Simulation summary

With SevenNet-0 (machine-learned potential), we obtain for MgSiO3 (magnesium metasilicate) [Cm] (remark: doubtful: it relaxed to a cell whose proportions differ from the given one's by over 8%) a lowest optical phonon at the zone centre (negative if imaginary) of 63.85 cm⁻¹.
Calculations on Y2Sc2InN5 [R3m] with PET-OMat-S (machine-learned potential) yield an elastic constant C44 of 94.08 GPa, a Poisson's ratio (Hill average) of 0.238, a longitudinal speed of sound in a polycrystal of 7.320 km/s, a transverse speed of sound in a polycrystal of 4.292 km/s and an elastic Debye temperature of 601.2 K.
With CHGNet 0.3.0 (machine-learned potential), we obtain for CsMnI3 (cesium manganese iodide) [P6_3/mmc] a volume of 42.4 Å³ per atom. Experiment gives it a volume of 40.42 Å³/atom (diffraction).
With MACE-MPA-0 (machine-learned potential), we obtain for ScInGa2O6 [R3] (under biaxial strain of +1.5% in the (0001) plane) a volume of 11.4 Å³ per atom.
Calculations on FeCo2Pd [C2/m] with r2SCAN yield a net magnetic moment of 1.82 μB per atom.
Calculations on InPN2 [Pmmn] with rev-vdW-DF2 yield a density of states within about 0.2 eV of the Fermi level of 0.136 states/eV per atom.
With LDA, we obtain for HfZr2S6 [P-3m1] ((10-10) biaxial strain, ε_∥ = -3.6%, ε_⊥ = 0) a mean distance to the nearest neighbour of 2.481 Å, a shortest distance from Hf to its first shell of neighbours of 2.466 Å and a longest distance from Hf to its first shell of neighbours of 2.700 Å.
With PBE, we obtain for La3Co13B2 [P6/mmm] a formation energy of -0.14 eV per atom.
Calculations on TiRuNbN3 [P3m1] with RPBE yield a computed band gap of 0.00 eV.
Calculations on L12 TaIr3 [Pm-3m] with MACE-MPA-0 (machine-learned potential) yield a formation energy of -0.68 eV per atom.
Calculations on TaRu2Al [P4/mmm] with PET-OMat-S (machine-learned potential) yield a bulk modulus of 219 GPa.
With PBE0@PBE, we obtain for Li7TaO6 [R3] a computed band gap of 7.10 eV.
With MACE-MPA-0 (machine-learned potential), we obtain for NbMo2CrN4 [P-6m2] a shear modulus (Hill average) of 175.1 GPa, a Young's modulus (Hill average) of 456.6 GPa, an elastic constant C11 of 626.3 GPa, an elastic constant C12 of 259.4 GPa, an elastic constant C13 of 239.9 GPa and an elastic constant C33 of 774.8 GPa.
Calculations on V2RuCoSi2 [R-3m] (under biaxial strain of -1% in the (0001) plane) with PBEsol yield a lattice constant a of 3.732 Å, a lattice constant c of 21.08 Å, a density of 6.232 g/cm³, a mean distance to the nearest neighbour of 2.380 Å, a shortest distance from Ru to its first shell of neighbours of 2.427 Å and a longest distance from Ru to its first shell of neighbours of 2.566 Å.
Calculations on SnSrHf2O6 [Amm2] with LDA (remark: doubtful) yield a hole mass (harmonic mean over directions) of 1.389 m_e.
With r2SCAN, we obtain for Cd8Se3Te5 [Pm] (Pm order with 50% unlike pairs) a formation energy of -0.62 eV per atom.
With PBEsol, we obtain for SmLaRh2Pt2 [Imm2] (under biaxial strain of -1.5% in the (001) plane) a net magnetic moment of 0.95 μB per atom.
Calculations on TiMoAl4 [Amm2] with LDA yield a density of states within about 0.2 eV of the Fermi level of 0.625 states/eV per atom.
Calculations on Ba2ZrSnO6 [Fm-3m] with PBEsol yield a computed smallest direct gap of 4.109 eV. In experiments on BaZr0.5Sn0.5O3 (alloy, Pm-3m), the band gap is 4.2 eV (UV-vis diffuse reflectance at room temperature).
Calculations on PdPt3 [Pm-3m] (+3.6% shear strain between [110] and [001]) with PBE yield a density of states within about 0.2 eV of the Fermi level of 1.848 states/eV per atom, an energy relative to the unstrained cell of 4.390 meV/atom and a shear stress of 2.664 GPa.
Calculations on ScB2N3 [C2/m] with r²SCAN+rVV10 (remark: doubtful: the cells may differ in a second way, such as a distortion that only some of them made, so their differences needn't come from the stated change) yield a hole mass (harmonic mean over directions) of 1.905 m_e.
With RPBE, we obtain for ordered In0.75Ga0.25P [Pmmm] a formation energy of 0.22 eV per atom.
With PBE, we obtain for wurtzite gallium nitride (under biaxial strain of -1.5% in the (0001) plane) a volume of 11.5 Å³ per atom. As measured, unstrained GaN (P63mc) has a volume of 11.52 Å³/atom (diffraction).
With r2SCAN, we obtain for CoSi2 (cobalt disilicide) [P6/mmm] a density of states within about 0.2 eV of the Fermi level of 0.981 states/eV per atom, a mean Fermi velocity of 3.125 10⁵ m/s, a spin polarisation near the Fermi level of -54.85 % and a largest spin moment on one atom of 1.383 μB.